Relaxed structures from a DFT study of Si (Fd-3m) with V on 3.12% of the Si sites (1.5×10²¹ cm⁻³); periodic array of neutral dopants, at the undoped r2SCAN lattice

They can include metastable forms, forms that only their symmetry keeps from distorting, and reference structures, such as a clean host or a free molecule. Many lattices were held, and may come from another functional.

A doped cell (VSi31, net moment 2.1 μB), relaxed in r2SCAN on the undoped crystal's lattice:
{"group": "I-43m", "cell": {"a": 10.889}, "sites": [["Si", "6b", 0, 0, 0.5], ["Si", "8c", 0.1297, 0.1297, 0.8703], ["Si", "24g", 0.0002, 0.2513, 0.7487], ["Si", "24g", 0.1242, 0.1242, 0.3751], ["V", "2a", 0, 0, 0]]}

A doped cell (VSi31, net moment 2.9 μB), relaxed in r2SCAN on the undoped crystal's lattice:
{"group": "I-43m", "cell": {"a": 10.889}, "sites": [["Si", "6b", 0, 0, 0.5], ["Si", "8c", 0.1307, 0.1307, 0.8693], ["Si", "24g", 0.0002, 0.2513, 0.2513], ["Si", "24g", 0.1241, 0.1241, 0.375], ["V", "2a", 0, 0, 0]]}
